Simulation summary

1. Li2Ga3SbO8 (space group No. 166): DFT-r2SCAN m_e* (∥ ab) 0.41 m0, electron effective mass along [001] 0.34 m0
2. Cd5ZnO6 (space group No. 12): DFT-r2SCAN m_n* at 9° to the bc-plane normal 0.16 m0, m_e* along b 0.16 m0, electron effective mass at 9° from the c axis 0.16 m0; vs measured: Cd5ZnO6 (alloy, Fm-3m): electron mass = 0.17 m_e (film, 100 nm, ARPES)
3. HfWO4 (space group No. 65): r2SCAN+U effective mass of electrons along the crystallographic a axis 0.66 m0, electron effective mass along [001] 1.1 m0, m_e* along b 3.1 m0
4. Co2Fe3Cr(PO4)6 (space group R3): r2SCAN+U m_e* (∥ ab) 19 m0, electron effective mass along [001] 8.8 m0
5. Ba3SrS4 (space group P4/mmm): r2SCAN+rVV10 m_e* (∥ ab) 0.38 m0, electron effective mass along [001] 0.75 m0
6. CaV2O4 (space group No. 1): r2SCAN+U electron effective mass m_e* at 3° to [1−10] 32 m0
7. C8H4FNO2 (space group No. 14): r2SCAN+rVV10 effective mass of electrons along the crystallographic a axis 7.2 m0, electron effective mass along [001] 21 m0, m_e* along b 24 m0
8. GaZrSbO6 (space group No. 102): DFT-r2SCAN m_e* (∥ ab) 0.53 m0, electron effective mass along [001] 0.42 m0
9. C9H10N2O4S (space group P21): r2SCAN+rVV10 m_e* along b 1.2 m0, effective mass of electrons along the crystallographic a axis 4.9 m0, electron effective mass along [001] 26 m0
10. LuGaSe2 (space group R-3m): r2SCAN+rVV10 m_e* (∥ ab) 0.38 m0, electron effective mass along [001] 1.5 m0
11. Ag2FeNpO6 (space group No. 12): r2SCAN+U effective mass of electrons normal to the (100) plane 13 m0, m_e* along b 17 m0, electron effective mass along [001] 19 m0
12. FrPH (space group P1): r2SCAN+rVV10 electron effective mass at 4° from the a axis 0.39 m0, electron effective mass m_e* at 12° to [01−1] 0.45 m0, electron effective mass m_e* at 12° to [1−1−1] 0.66 m0
13. C6H21Cl3N2 (space group No. 4): r2SCAN+rVV10 electron effective mass m_e* at 3° to [101] 0.94 m0, electron effective mass perpendicular to that direction 0.90 m0
14. Ag4Cl3F (space group No. 59): DFT-r2SCAN m_e* along b 0.32 m0, effective mass of electrons along the crystallographic a axis 0.39 m0, electron effective mass along [001] 0.48 m0
15. Ra2ZnN2 (space group No. 139): DFT-r2SCAN m_e* (∥ ab) 0.84 m0, electron effective mass along [001] 0.32 m0
16. Cu2ZrTeSe2 (space group No. 12): DFT-r2SCAN m_e* along b 0.23 m0, electron effective mass m_e* at 28° to [101] 0.94 m0, electron effective mass m_e* at 24° to [10−1] 2.5 m0
17. Ag2AuPSe4 (space group I-4): r2SCAN+rVV10 m_e* (∥ ab) 0.057 m0, electron effective mass along [001] 0.092 m0
18. Ag5Pd2F12 (space group P-1): DFT-r2SCAN electron effective mass m_e* at 9° to [10−1] 6.6 m0, effective electron mass along a direction 15° from [010] 16 m0, electron effective mass m_e* at 27° to [1−11] 19 m0
19. C7H7Cl2N (space group No. 14): r2SCAN+rVV10 electron effective mass m_e* at 5° to [101] 1.6 m0, electron effective mass m_e* at 6° to [10−1] 6.5 m0, m_e* along b 30 m0
20. C26H22N4O4 (space group No. 2): r2SCAN+rVV10 effective electron mass along a direction 10° from [010] 1.1 m0, m_n* at 17° to the bc-plane normal 12 m0
21. C17H10AgF5N4O2 (space group No. 2): r2SCAN+rVV10 m_n* at 12° to the bc-plane normal 1.4 m0, effective electron mass along a direction 12° from [010] 6.0 m0
22. C15H12BrFN2O4 (space group P1): r2SCAN+rVV10 electron effective mass m_e* at 13° to [1−10] 3.8 m0, electron effective mass at 24° from the a axis 12 m0
23. MoF4 (space group No. 69): r2SCAN+U+rVV10 effective mass of electrons along the crystallographic a axis 4.7 m0, m_e* along b 8.4 m0, electron effective mass along [001] 8.8 m0
24. Ba2Ti3Ir4O18 (space group P21/c): DFT-r2SCAN m_n* at 12° to the bc-plane normal 5.4 m0, m_e* along b 22 m0, electron effective mass at 12° from the c axis 30 m0
25. Gd(SH)2Br (space group P21/m): r2SCAN+rVV10 m_e* along b 0.46 m0, electron effective mass at 18° from the a axis 1.0 m0, electron m* at 18° relative to the a–b plane normal 1.5 m0
26. KTlCdGeTe4 (space group No. 23): r2SCAN+rVV10 m_e* along b 0.39 m0, effective mass of electrons along the crystallographic a axis 0.55 m0, electron effective mass along [001] 0.83 m0
27. C10H8O5 (space group No. 2): r2SCAN+rVV10 electron effective mass at 7° from the a axis 3.3 m0, effective electron mass along a direction 7° from [010] 10 m0
28. Rb4Nd3SmSe8 (space group No. 166): r2SCAN+rVV10 m_e* (∥ ab) 0.51 m0, electron effective mass along [001] 0.74 m0
29. RbLi(NH2)2 (space group No. 62): r2SCAN+rVV10 m_e* along b 0.46 m0, electron effective mass along [001] 0.49 m0, effective mass of electrons along the crystallographic a axis 0.52 m0
30. Li2ZnS2 (space group P3m1): DFT-r2SCAN m_e* (∥ ab) 0.22 m0, electron effective mass along [001] 0.35 m0
31. BaAs2 (space group No. 7): r2SCAN+rVV10 electron effective mass at 8° from the c axis 0.54 m0, m_e* along b 0.71 m0, m_n* at 8° to the bc-plane normal 1.3 m0
32. Ba3Sr2Sb3 (space group No. 193): r2SCAN+rVV10 m_e* (∥ ab) 0.51 m0, electron effective mass along [001] 0.23 m0